First-principles data

* Co2Ni8Pt5 (space group No. 12): r2SCAN G-modulus 88 GPa, Young's modulus of elasticity 230 GPa
* PbO (space group P4/nmm): r2SCAN G-modulus 12 GPa, Young's modulus of elasticity 30 GPa
* BaLa2Hf6N9 (space group No. 12): r2SCAN E_surf for the lowest-energy termination of the most easily formed face 0.98 J m-2
* NiSi4B28As30 (space group Cm): r2SCAN formation energy per atom -0.1 eV/atom
* NaGa2AlAs2Te2 (space group P-4m2): r²SCAN+rVV10 formation energy per atom -0.6 eV/atom
* TaNi5Te2 (space group No. 139): r²SCAN+rVV10 cell volume per atom 17 Å3/atom
* Mg3TeO6 (space group No. 146): r²SCAN (on a learned potential's structures, which DFT didn't relax again where its forces were small, with any size correction from that potential's own relaxations) diffusion barrier of oxygen vacancies along the easiest route 1.92 eV
* tetragonal garnet CaGeO3: HSE06 calculated bandgap energy 4.6 eV
* CmAs23Te12Se24 (space group No. 8): r²SCAN+rVV10 cell volume per atom 26 Å3/atom
* K2CdSnO4 (space group No. 82): HSE06 calculated bandgap energy 3.1 eV
* RbTa2N3 (space group No. 164): r2SCAN density ρ 10.24 g cm⁻³, E_hull (compound itself excluded from the hull) 216 meV/atom, cohesive energy E_c 6.15 eV/atom, DOS(E_F) 0.13 per eV per atom
* ScNiAs (space group No. 216): HSE06 net spin moment 0.0 μB per atom
* CsTl(SeH)2 (space group No. 87): r²SCAN+rVV10 cell volume per atom 25 Å3/atom
* ZnBe6O7 (space group R3): HSE06 cell volume per atom 7 Å3/atom
* Li5RhPd4In6 (space group No. 216), (100) face: r²SCAN+rVV10 E_surf 1.2 J m-2
* Y2OsO6 (space group No. 136): r2SCAN calculated bandgap energy 0.0 eV
* Ta8Mo4AsSe23 (space group No. 8): r²SCAN+rVV10 K_0 48 GPa
* BiGeTe3 (space group No. 12), neutral germanium vacancy defect: r²SCAN+rVV10 change in net magnetic moment per vacancy 0.00 μB
* hexagonal perovskite BaNiO3: r²SCAN+U G-modulus 30 GPa, Young's modulus of elasticity 81 GPa
* PdPt3Bi4 (space group No. 164), (11-20) face: PBEsol E_surf 0.8 J m-2
* corundum-type In2O3: r2SCAN net spin moment 0.0 μB per atom
* Al2VO4 (space group No. 74): r²SCAN+U K_0 216 GPa
* CoPt2 (space group No. 12): r2SCAN (remark: the magnetic order is undecided) largest site-resolved magnetic moment 2.21 μB, magnetic polarization J 0.73 T, magnitude of the spin polarization at the Fermi level 37 %, E(lowest non-FM order) − E(FM) 2 meV per magnetic atom
* Nb15TcC16 (space group No. 229): r2SCAN density ρ 7.82 g cm⁻³, E_hull (compound itself excluded from the hull) 49 meV/atom, cohesive energy E_c 7.58 eV/atom, DOS(E_F) 0.34 per eV per atom
* BaSr2In6O12 (space group No. 174): r2SCAN net spin moment 0.0 μB per atom
* Cs3Li2Te2 (space group I4/mmm): r²SCAN+rVV10 cell volume per atom 42 Å3/atom
* MgO (space group No. 156): r2SCAN cell volume per atom 10 Å3/atom [experimental value: MgO (Fm-3m): volume 9.35 Å³/atom (300 K, diffraction)]
* CoPd5Te4 (space group No. 5): r2SCAN density ρ 8.70 g cm⁻³, cohesive energy E_c 3.73 eV/atom, DOS(E_F) 0.401 per eV per atom
* In2N (space group No. 186): r²SCAN+rVV10 formation energy per atom 0.2 eV/atom
* SrCaHf2O6 (space group No. 137): r2SCAN density ρ 7.30 g cm⁻³, cohesive energy E_c 7.01 eV/atom
* CuMg2O3 (space group No. 14): r²SCAN+U+rVV10 density ρ 4.74 g cm⁻³, E_hull (compound itself excluded from the hull) 30 meV/atom
* InP: HSE06 calculated E_g^dir 1.42 eV [experimental value: band gap 1.3 eV (sphalerite)]